Task: estimate the PBE result for TaGa3 (I4/mmm).
Answer: volume 16.1 Å^3/atom
Measurements on it find a volume of 16.05 Å³/atom (diffraction).

Task: estimate the r²SCAN result for TeO<sub>2</sub> (P2<sub>1</sub>2<sub>1</sub>2<sub>1</sub>, orthorhombic) (remark: doubtful: it includes the strain energy of another functional's geometry).
Answer: total-energy difference E − E_P41212 -1.02 meV/atom